Simulation summary

formula; space group; system; method; result; measured
SiGe₂; P3m1, no. 156; -; PBEsol; "cell parameter a 3.960 Å; unit cell dimension c 19.39 Å"; -
stannite ZnCu₂GeSe₄; -; Cu-site Mg, 1/8 substitution; PBEsol; "cell parameter a 5.619 Å; unit cell dimension c 11.16 Å; mean dopant–neighbour distance over the 4 closest atoms 2.546 Å; change in cell volume per atom 2.559 %"; -
GaInCdO₄; Imma, no. 74; O-site N (next to 1 Cd, 1 Ga and 2 In), 1/16 substitution; PBE; "cell parameter a 6.285 Å; cell length b 6.500 Å; unit cell dimension c 9.078 Å; mean dopant–neighbour distance over the 4 closest atoms 2.140 Å; change in cell volume per atom 0.378 %"; -
CsCl-type CdAg; -; -; r2SCAN; cell parameter a 3.347 Å; a = 3.332 Å (β, CsCl type)
TaMoSe4; P-6m2; V substituting for Mo, under -0.75% of biaxial strain in the (0001) plane, 1 in 4; PBE+D3(BJ); "cell parameter a 3.328 Å; unit cell dimension c 12.64 Å; mean dopant–neighbour distance over the 6 closest atoms 2.490 Å; change in cell volume per atom -0.555 %"; -
CrTaO4; Cmmm; -; PBEsol; "cell parameter a 6.448 Å; cell length b 6.555 Å; unit cell dimension c 3.039 Å; density 7.678 g/cm³; ⟨dNN⟩ 1.974 Å; minimum nearest-neighbour distance 1.970 Å"; -
NiIrSi₂; Pmm2, no. 25; Si-site Sn (site 4 of 6), x_Sn = 8.33%; PBE; "cell parameter a 2.930 Å; cell length b 3.592 Å; unit cell dimension c 15.10 Å; mean dopant–neighbour distance over the 6 closest atoms 2.522 Å; change in cell volume per atom 3.132 %"; -
Pt₂SSe₃; P3m1, no. 156; -; PBE+D3(BJ); "cell parameter a 7.449 Å; unit cell dimension c 9.546 Å"; -
Ge₂Si₅; C2/m, no. 12; -; PBEsol; "cell parameter a 6.729 Å; cell length b 3.885 Å; unit cell dimension c 22.28 Å"; -
Pt₄GeSi; C2/m, no. 12; -; PBEsol; "cell parameter a 7.270 Å; cell length b 3.928 Å; unit cell dimension c 7.292 Å; density 15.38 g/cm³; ⟨dNN⟩ 2.457 Å; lattice parameter β (conventional cell) 114.0 deg"; -
Fe₃SSe₂; P3m1, no. 156; -; PBE+D3(BJ); "cell parameter a 3.622 Å; unit cell dimension c 18.11 Å; density 5.773 g/cm³; ⟨dNN⟩ 2.239 Å; average spacing between neighboring layers 9.054 Å"; -
Ti₂SeS; Imm2, no. 44; Se-site Te, x_Te = 12.5%; r2SCAN; "cell parameter a 3.363 Å; cell length b 6.651 Å; unit cell dimension c 5.829 Å; mean dopant–neighbour distance over the 6 closest atoms 2.645 Å; change in cell volume per atom 1.743 %"; -
Ge₃C; Cm, no. 8; Ge-site As (site 1 of 12), 1/36 substitution; r2SCAN; "cell parameter a 6.310 Å; cell length b 3.650 Å; unit cell dimension c 24.11 Å; mean dopant–neighbour distance over the 3 closest atoms 2.420 Å; change in cell volume per atom 0.458 %"; -
2H-WTe2; P63/mmc; -; rev-vdW-DF2; "cell parameter a 3.536 Å; unit cell dimension c 14.12 Å; density 9.535 g/cm³; ⟨dNN⟩ 2.737 Å; average spacing between neighboring layers 7.062 Å"; WTe2 (Pmn21): density 9.43 g/cm³
Cd₂SeTe; R3m, no. 160; -; PBEsol; "cell parameter a 4.450 Å; unit cell dimension c 21.80 Å; density 5.748 g/cm³; ⟨dNN⟩ 2.681 Å; minimum nearest-neighbour distance 2.633 Å"; -
Al₂In₂As₃Sb; R3m, no. 160; Sb-site Si, 1/4 substitution; PBEsol; "cell parameter a 4.189 Å; unit cell dimension c 41.73 Å; mean dopant–neighbour distance over the 4 closest atoms 2.513 Å; change in cell volume per atom -2.035 %"; -
Ta₃B₂Si; C2/m, no. 12; -; LDA; "cell parameter a 5.624 Å; cell length b 3.240 Å; unit cell dimension c 8.716 Å; density 12.39 g/cm³; ⟨dNN⟩ 2.301 Å; average distance d_avg from Si to the 6 nearest atoms 2.628 Å"; -
Hf3MoN4; Pmn21; Nb substituting for Hf (site 1 of 3), 16.7% Nb; LDA; "cell parameter a 5.690 Å; cell length b 5.940 Å; unit cell dimension c 5.121 Å; mean dopant–neighbour distance over the 6 closest atoms 2.197 Å; change in cell volume per atom -1.223 %"; -
Si₃CGe₂; I-4m2, no. 119; -; LDA; "cell parameter a 3.595 Å; unit cell dimension c 15.54 Å"; -
WMo2; P-3m1; Cr substituting for W, 1 in 9; r2SCAN; "cell parameter a 4.454 Å; unit cell dimension c 2.727 Å; mean dopant–neighbour distance over the 8 closest atoms 2.701 Å; change in cell volume per atom -0.981 %"; -
CdPbTe₂; R3m, no. 160; -; r²SCAN+D3(BJ); "cell parameter a 4.544 Å; unit cell dimension c 25.69 Å"; -
Zn₃Cd₂S₅; R3m, no. 160; -; PBEsol; "cell parameter a 3.902 Å; unit cell dimension c 48.53 Å; density 4.526 g/cm³; ⟨dNN⟩ 2.357 Å; minimum nearest-neighbour distance 2.312 Å"; -
corundum-type Ga₂O₃; -; -; PBEsol; "cell parameter a 5.006 Å; unit cell dimension c 13.46 Å"; a = 4.982, c = 13.439 Å (corundum)
GaInPAs; Pmm2, no. 25; -1% biaxial strain in the (001) plane, {001} in the parent tetragonal cell; PBE; "cell parameter a 4.070 Å; cell length b 4.097 Å; unit cell dimension c 5.938 Å"; -
Al₃GaP₃As; Pmm2, no. 25; -; PBE; "cell parameter a 3.932 Å; cell length b 3.935 Å; unit cell dimension c 11.12 Å"; -
PdPtTe₂Se₂; Pm, no. 6; -; PBE; "cell parameter a 5.086 Å; cell length b 3.956 Å; unit cell dimension c 6.864 Å"; -
monoclinic Nb₆C₅; -; -; LDA; "cell parameter a 5.424 Å; cell length b 9.373 Å; unit cell dimension c 5.414 Å; lattice parameter β (conventional cell) 109.6 deg"; a = 5.447, b = 9.435, c = 5.447 Å (diffraction, on the paper's own axes)
ZnHgTe₂; P3m1, no. 156; Hg-site Bi (site 1 of 3), x_Bi = 16.7%; PBE; "cell parameter a 4.512 Å; unit cell dimension c 22.93 Å; mean dopant–neighbour distance over the 4 closest atoms 3.148 Å; change in cell volume per atom 1.611 %"; -
NbHf₂TiC₄; P-1, no. 2; C-site N (next to 3 Hf, 1 Nb and 2 Ti), 1/16 substitution; r2SCAN; "cell parameter a 3.197 Å; cell length b 5.533 Å; unit cell dimension c 5.537 Å; mean dopant–neighbour distance over the 6 closest atoms 2.275 Å; change in cell volume per atom -0.338 %"; -
CrSi; P213; -; PBE; "cell parameter a 4.593 Å; density 5.490 g/cm³; ⟨dNN⟩ 2.310 Å; minimum nearest-neighbour distance 2.310 Å"; a = 4.62 Å (B20 (FeSi type)), density 5.38 g/cm³ (B20)
Pd₃Pt₃GeSi₂; Amm2, no. 38; Pd-site Cd (11-fold site), x_Cd = 11.1%; PBEsol; "cell parameter a 3.463 Å; cell length b 11.44 Å; unit cell dimension c 6.644 Å; mean dopant–neighbour distance over the 11 closest atoms 2.823 Å; change in cell volume per atom 1.187 %"; -
Mo₃WS₄Te₄; Pm, no. 6; -; PBE+D3(BJ); "cell parameter a 6.029 Å; cell length b 3.307 Å; unit cell dimension c 12.50 Å; lattice parameter β (conventional cell) 95.75 deg"; -